DFT results

1. ordered LiTa$_{0.5}$Nb$_{0.5}$O$_{3}$(11$\bar{2}$0) surface (space group R$\bar{3}$, no. 148), film thickness 5.2 Å: PBE distance between the top and bottom atomic planes of the slab 4.782 angstrom, shortest interatomic distance 1.782 angstrom
2. gamma-GaSe (space group R3m, no. 160): PBE+D3(BJ) unit cell dimension a 3.773 angstrom, c-axis lattice parameter 23.77 angstrom, mass per unit volume 5.056 g/cm³, average nearest-neighbour interatomic distance 2.460 angstrom, average interlayer distance d 7.922 angstrom [measured: a = 3.755, c = 23.92 Å (3-layer polytype); GaSe (hexagonal, P63/mmc): density = 5.03 g/cm³]
3. HfTi$_{2}$N$_{3}$ (space group P$\bar{3}$m1, no. 164), neutral hafnium-site vacancy, supercell size: 48 atoms: PBEsol density of states within about 0.4 eV of the Fermi energy 0.363 states/eV per atom
4. In$_{4}$GaAlN$_{6}$ (space group P3m1, no. 156): PBEsol calculated widest gap in the density of states around E$_{F}$ 0.343 eV, calculated HOMO-LUMO gap 0.343 eV
5. beta-AuSe: PBE calculated E$_{gap}$ 0.00 eV [measured: band gap = 0.7 eV (β, bulk)]
6. InAlO3 (space group Cc): PBE (remark: doubtful) directional harmonic mean hole mass ⟨1/m$_{h}$*⟩⁻¹ 8.438 m0
7. ordered AlP$_{0.25}$As$_{0.5}$Sb$_{0.25}$ (space group P$\bar{4}$2m, no. 111): PBE volume per atom 24.4 Å³/atom
8. fluorite CdF$_{2}$(111) surface (space group Fm$\bar{3}$m, no. 225), film thickness 19.0 Å: PBE average nearest-neighbour interatomic distance 2.379 angstrom, distance between the top and bottom atomic planes of the slab 17.51 angstrom, shortest interatomic distance 2.378 angstrom